| Compound | Symmetry | Case | Method | V/N [Å³/atom] | experimental value |
|---|---|---|---|---|---|
| CrRh<sub>3</sub> | Pm-3m | -2% (001) biaxial strain | MACE-MPA-0 (machine-learned potential) | 14 | - |
| orthorhombic CsPbBr3 | Pnma | - | DFT-PBEsol | 37 | volume 39.66 Å³/atom (293 K, diffraction) |